crystal	space group	system	method	remark	result	observed
orthorhombic MnCoRhSn	Pmmm	-	optB88-vdW	doubtful: it includes the strain energy of another functional's geometry	E_f -0.11 eV/atom	-
tetragonal BaLaCuSe4	I4mm	-	MACE-MPA-0 (machine-learned potential)	-	isotropic shear modulus μ (Hill approximation) 20.93 GPa; Young's modulus E in the Hill approximation 55.93 GPa; C11 84.72 GPa; C12 45.03 GPa; C13 38.20 GPa; C33 101.3 GPa	-
monoclinic Au2Pd2In	C2/m	-	GGA-PBEsol	-	electronic density of states near the Fermi level (within about 0.2 eV) 0.373 states/eV per atom; isotropic shear modulus μ (Hill approximation) 33.31 GPa; Young's modulus E in the Hill approximation 93.64 GPa; direction-averaged ρλ 9.145 10⁻¹⁶ Ω m²; Hill-averaged Poisson ratio 0.405; polycrystalline longitudinal sound velocity 3.793 km/s	-
monoclinic K3Bi3Te2SSe3	Cm	-	HSE06 hybrid DFT	doubtful: it includes the strain energy of another functional's geometry	E_mix (ref. KBiSSe and KBiTeSe, both R3m) 15.12 meV/atom	-
β-aluminum titanate	Cmcm	under uniaxial strain of -2% in the [001] direction	r2SCAN meta-GGA	-	maximum first-shell bond length around titanium 2.108 Å; mean transverse normal strain 0.514 %	-
monoclinic La2Fe2Al2C	C2/m	(001) in-plane biaxial strain of +0.8%	GGA-PBEsol	-	electronic density of states near the Fermi level (within about 0.2 eV) 0.750 states/eV per atom; E_strained − E_unstrained 1.101 meV/atom; average in-plane stress (σ_xx + σ_yy)/2 (tensile > 0) 1.212 GPa	-
trigonal ZnHfN2	P3m1	-	PET-OMAD-S (machine-learned potential)	-	atomic volume 11.8 A^3/atom	-
orthorhombic Lu2S2Te	Immm	-	GGA-PBEsol	-	static dielectric constant κ 15.8	-
Ba2SrO3	Immm	-	WC	doubtful	directionally averaged hole effective mass (harmonic mean) 0.894 m₀	-
hexagonal ScN (scandium nitride)	P-6m2	-	GGA-PBEsol	without LO-TO splitting	highest phonon wavenumber at q = 0 (without LO–TO splitting) 329 cm-1	ScN (Fm-3m): highest zone-centre phonon 340.7 cm⁻¹ (film, spectroscopic ellipsometry)
cubic Ca6HfSe8	Fm-3m	-	MACE-MPA-0 (machine-learned potential)	-	Hill-averaged Poisson ratio 0.228; polycrystalline longitudinal sound velocity 4.361 km/s; shear sound speed (polycrystalline) 2.590 km/s; Debye temperature from elastic constants 281.6 K	-
orthorhombic Zr2CoIr3In2	C222	(010) in-plane biaxial strain of +3%	r2SCAN+rVV10	-	magnetic moment 0.17 μ_B/atom	-
orthorhombic La2OSe2	Ibam	-	TM	-	calculated E_gap 0.73 eV	-
tetragonal Rb5NaO2Te	P4/mmm	-	LAK	-	E_f -1.17 eV/atom	-
tetragonal Ti3Au	P4/mmm	-	BEEF-vdW	-	atomic volume 17.3 A^3/atom	Ti3Au (Pm-3m): volume 17.83 Å³/atom (diffraction)
monoclinic RuCo2Ni2	C2/m	-	HSEsol	doubtful	atomic volume 11.6 A^3/atom	-
3R-copper gallium oxide	-	-	MS2	-	calculated lowest direct bandgap 2.043 eV	CuGaO2 (Pna21): band gap 1.47 eV (powder, diffuse reflectance absorption edge)
Na2Li2SrP2	R-3m	-	GGA-PBEsol	-	Debye temperature from elastic constants 418.6 K	-
monoclinic LiYCl4	C2/m	-	r2SCAN+D3(BJ)	-	atomic volume 24.9 A^3/atom	-
AuAg	C2/m	-	GGA-PBEsol	-	atomic volume 16.8 A^3/atom	-
tetragonal Ta3VW4	P4/mmm	-	r2SCAN meta-GGA	-	atomic volume 16.2 A^3/atom	-
monoclinic Pb3Sn2HgTe6	C2/m	-	GGA-PBEsol	-	electronic density of states near the Fermi level (within about 0.4 eV) 0.276 states/eV per atom	-
rhombohedral MgCd3Se4	R3m	-	DD-RSH-CAM	-	calculated lowest direct bandgap 2.450 eV	-
niobium gallium carbide MAX phase	P63/mmc	(0001) in-plane biaxial strain of +0.75%	mBEEF	-	electronic density of states near the Fermi level (within about 0.2 eV) 0.426 states/eV per atom; E_strained − E_unstrained 1.588 meV/atom; average in-plane stress (σ_xx + σ_yy)/2 (tensile > 0) 2.368 GPa	-